Computed values

formula & space group & case & theory & result & observed \\
\hline
Ca2AlAsO6 & P21/c & - & DFT-HSE06 & magnetic moment per atom 0.00 μB per atom & - \\
LiSnN & P63mc & - & optB86b-vdW & magnetic moment per atom 0.00 μB per atom & - \\
LiMnVO4 & Cmcm & gap: HSE06, wavelength: 589, thickness: 500 & r²SCAN+U with independent particles and HSE06's gap, at 589 nm & refractive index at 589 nm (for photon energies below the direct gap) 2.18; refractive-index anisotropy Δn at 589 nm (when below the direct energy gap) 0.095 & - \\
NaC4 & P-3m1 & - & r²SCAN+rVV10 & magnetic moment per atom 0.00 μB per atom & - \\
La2MnAlO6 & C2/m & - & r²SCAN+U & volumetric mass density 6.53 g/cm^3 & - \\
FeVO4 & P3121 & - & DFT-r2SCAN & cell volume per atom 16.4 Å³ per atom & FeVO4 (Cmcm): volume = 11.86 Å³/atom (diffraction) \\
AgTiO3 & Pbcm & - & DFT-r2SCAN & formation energy from the elements -1.92 eV/atom & - \\
NaTl3Se4 & I422 & - & DFT-r2SCAN & cell volume per atom 27.9 Å³ per atom & - \\
YScCu2Al & P42/mnm & - & DFT-r2SCAN & formation energy from the elements -0.34 eV/atom & - \\
VO2(B) & C2/m & - & DFT-PBE & volumetric mass density 4.02 g/cm^3; decomposition energy (negative if stable) -21 meV/atom; cohesive energy per atom 6.25 eV/atom; electronic density of states at the Fermi level N(EF) 0.43 per eV per atom & density = 4.05 g/cm³ (VO2(B)); VO2 (P21/c): cohesive energy = 5.96 eV per atom (heats of formation) \\
CoCr2O7 & C2 & - & DFT-PBE & formation energy from the elements -1.55 eV/atom & - \\
BaCu2SnS4 & Ama2 & - & DFT-r2SCAN & calculated band gap 1.05 eV & BaCu2SnS4 (phase not stated): band gap = 2.0 eV (approximate experimental value) \\
LiLuS2 & I41/amd & - & r²SCANh & calculated band gap 2.98 eV & - \\
Ni2CdB & C2/m & - & DFT-r2SCAN & cell volume per atom 11.3 Å³ per atom & - \\
Li5CrCl8 & Cmmm & - & DFT-r2SCAN & formation energy from the elements -1.92 eV/atom & - \\
KTi4As5 & R-3m & - & DFT-PBEsol & calculated band gap 0.00 eV & - \\